BLYP predicts that cubic Ga2 Ir1 Li1 [Fm-3m, cubic] has a volume of 15 Å3/atom. When it is measured, the volume is 13.53 Å³/atom (diffraction).

GGA-PBEsol gives A15 Mo3Os (+2.4% (001) biaxial strain, out-of-plane dimension fixed) a near-Fermi-level density of states (DOS, window half-width ≈ 0.2 eV) of 1.082 states/eV per atom, an E_strained − E_unstrained of 37.53 meV/atom and an avg. in-plane stress (+ = tension) of 15.46 GPa.

PET-OMat-S (machine-learned potential) gives monoclinic S1 Se3 Sn6 Te2 [C2/m, monoclinic] (-1.2% biaxial strain parallel to (001)) an E_strained − E_unstrained of 1.533 meV/atom and an avg. in-plane stress (+ = tension) of -0.724 GPa.

PBE+U predicts that RbZnNiF6 [Imma] has a largest on-site spin moment of 2.300 μB.

AM05 predicts that monoclinic Na1 Ni1 O2 [P21/c, monoclinic] (+3% (001) biaxial strain, out-of-plane dimension fixed) has a largest on-site spin moment of 0.701 μB. As measured, unstrained Na1 Ni1 O2 (monoclinic Jahn-Teller distorted layered structure, C2/m) has an ordered moment of 1 μB (powder, for Ni, neutron diffraction).

GGA-PBE gives cubic Fe1 Mn1 Pt6 [Fm-3m, cubic] a net magnetization of 1.1 μB per atom.

GGA-PBEsol predicts that rhombohedral Al1 Ga2 Lu1 O6 [R3, rhombohedral] has a harmonic average of the effective mass of holes over crystal directions of 2.286 m₀.

GGA-PBE gives orthorhombic Ga1 In1 P1 Sb1 [Pmm2, orthorhombic] (lattice fixed to that of InGaAsSb) a mean nearest-neighbour distance of 2.614 Å and a mean bond length between the P site and its 4 nearest neighbours of 2.601 Å.

GFN1-xTB (tight binding) gives In2PAs [P-4m2] (-1% biaxial strain in the (100) plane) (remark: without LO-TO splitting) a highest optical phonon frequency at Γ of 335 cm⁻¹.

MACE-MPA-0 (machine-learned potential) predicts that orthorhombic Hf1 O6 Si1 Zr1 [P2221, orthorhombic] (P2221 ordered phase, 0% dissimilar pairs) has a volume of 21 Å3/atom.

HSE gives rhombohedral Cl1 Cu3 S3 Te1 [R3m, rhombohedral] a computed E_gap of 1.7 eV.

r²SCAN gives BaCaTi2O6 [Pmm2] (+1.5% uniaxial strain along [010]) a length of lattice vector a of 3.900 Å, a cell parameter along the b axis of 7.919 Å, a c-axis lattice parameter of 4.004 Å, a mass density of 4.957 g cm⁻³, a mean nearest-neighbour distance of 2.050 Å and a d_min(O–first shell) of 1.837 Å.